DFT results

Compound  Symmetry  Case  Method  Remark  Result  experimental value
BaNiF4  No. 36  ε_[100] = -1.5%, uniaxial  GGA-PBEsol  -  net spin moment 0.33 μB per atom  -
PdPt2  P-3m1  -  WC  -  average volume per atom 15.0 Å³ per atom  -
MgZn3O4  No. 8  +5.4% [010]/[100] shear strain  GGA-PBEsol  -  energy difference ΔE with respect to the unstrained lattice 4.269 meV atom⁻¹; shearing stress (τ) 2.145 GPa  -
WC-type NbN  P-6m2  +2% biaxial strain in the (0001) plane  GGA-PBE  -  average volume per atom 11.2 Å³ per atom  unstrained NbN (P-6m2): volume 10.44 Å³/atom (diffraction)
PbCaFeBiO6  No. 216  keeping the PbCaFeNbO6 lattice  GGA-PBE  -  mean nearest-neighbour distance 2.082 Å; average Bi-site bond length (6 nearest neighbors) 2.139 Å  -
B2 NiAl  Pm-3m  -1% biaxial strain in the (001) plane  GGA-PBE  -  lowest optical phonon frequency at Γ (imaginary shown as negative) 291.2 1/cm  -
Fe2Co3Pt3  No. 99  -  PET-OMat-S (machine-learned potential)  without LO-TO splitting  highest-frequency Γ mode without LO–TO splitting 241 1/cm  -
AuCu9In2  No. 65  6 GPa  GGA-PBE  -  average volume per atom 13.5 Å³ per atom  -
Ta2Mo2Se7Te  No. 156  -  LDA  doubtful: it includes the strain energy of another functional's geometry  E_form -0.70 eV/atom  -
rock-salt TiN  Fm-3m  +2% biaxial strain in the (001) plane, other dimensions held  RPBE  -  D(E) averaged from about 0.2 eV below to about 0.2 eV above EF 0.466 states/eV per atom; mean magnitude of the group velocity on the Fermi surface 6.539 10⁵ m/s; energy difference ΔE with respect to the unstrained lattice 15.15 meV atom⁻¹; mean in-plane stress (negative in compression) 11.38 GPa  -
baddeleyite-type NbNO  No. 14  -1.5% (001) biaxial strain  GGA-PBE  -  calculated VBM–CBM gap 1.60 eV  NbNO (P21/c): band gap 2.1 eV (film)
ZnInGaTe4  No. 5  -  HSE06@PBE  -  calculated smallest direct gap 1.636 eV  -
GeSiO4  No. 119  -  SevenNet-0 (machine-learned potential)  -  E_form -2.06 eV/atom  -
Ba2Zr2SSe5  No. 38  -  SevenNet-l3i5 (machine-learned potential)  without LO-TO splitting  highest-frequency Γ mode without LO–TO splitting 332 1/cm  -
Si2CGe  No. 156  ε_[11-20] = +2.4%, uniaxial  LAK  -  D(E) averaged from about 0.2 eV below to about 0.2 eV above EF 0.119 states/eV per atom  -
Pd2Ge  P63/mmc  -  GGA-PBEsol  -  average volume per atom 14.6 Å³ per atom  -